- K2NiF4-type Ca2SiO4 [I4/mmm]: B1WC calculated largest gap near E_F 5.862 eV, calculated ε(lowest unoccupied) − ε(highest occupied) 5.862 eV
- Al4NP2As [Pmm2]: r2SCAN calculated largest gap near E_F 1.201 eV, calculated ε(lowest unoccupied) − ε(highest occupied) 1.201 eV
- 2H-AlN: GW (G0W0 from r²SCAN) calculated largest gap near E_F 6.090 eV, calculated ε(lowest unoccupied) − ε(highest occupied) 6.090 eV [measured: band gap = 6.2 eV (2H, 300 K)]
- orthorhombic Cs₂PdS₂ [No. 71], Cl_S, 1 in every 14 substituted: evGW@r²SCAN calculated largest gap near E_F 1.959 eV, calculated ε(lowest unoccupied) − ε(highest occupied) 1.959 eV
- chalcopyrite CuGaTe₂, Co_Cu, 1 in every 8 substituted: r2SCAN calculated largest gap near E_F 0.419 eV, calculated ε(lowest unoccupied) − ε(highest occupied) 0.000 eV [measured: undoped CuGaTe2 (I-42d): band gap = 1.2 eV]
- M'-type YTaO₄, Ca_Y, 1 in every 4 substituted: r2SCAN calculated largest gap near E_F 4.557 eV, calculated ε(lowest unoccupied) − ε(highest occupied) 0.000 eV [measured: YTaO4 (P2/c): optical gap = 5.1 eV (at an unstated temperature, from absorption and luminescence, on a powder)]
- beta-CsBiS₂: HSE06 calculated largest gap near E_F 2.261 eV, calculated ε(lowest unoccupied) − ε(highest occupied) 2.261 eV [measured: band gap = 1.43 eV (β, CsSbS2 type)]
- SiO2 [C2/m]: BEEF-vdW calculated largest gap near E_F 5.240 eV, calculated ε(lowest unoccupied) − ε(highest occupied) 5.240 eV [measured: SiO2 (phase not stated): band gap = 9.0 eV (300 K)]
- β′-MoO3 [P21/c], Si substituting for Mo (4-fold site), 1 in 8: HSE06 (remark: doubtful: the cell isn't fully relaxed) calculated largest gap near E_F 2.604 eV, calculated ε(lowest unoccupied) − ε(highest occupied) 2.604 eV, total magnetization of the cell 2 μB, largest local magnetic moment (spin contribution) 0.763 μB [measured: undoped MoO3 (orthorhombic layered, Pnma): band gap = 3.0 eV]
- murdochite-type Mg₆MnO₈, Na_Mg, doped with 4.17% sodium: PBEsol calculated largest gap near E_F 1.661 eV, calculated ε(lowest unoccupied) − ε(highest occupied) 0.000 eV
- cubic GaAl₆BN₈ [No. 216], v_N (q = 0) (next to 3 Al and 1 Ga), 32 atoms per supercell: PBEsol (remark: doubtful: the moment doesn't fit the electron count, so bands are partly filled on this k-mesh) calculated largest gap near E_F 2.176 eV, calculated ε(lowest unoccupied) − ε(highest occupied) 0.000 eV
- γ-InSe [R3m], Lu substituting for In (site 1 of 2), 1 in 14: rev-vdW-DF2 calculated largest gap near E_F 0.353 eV, calculated ε(lowest unoccupied) − ε(highest occupied) 0.353 eV [measured: undoped InSe (R3m): band gap = 1.22 eV (modulated reflectance at room temperature)]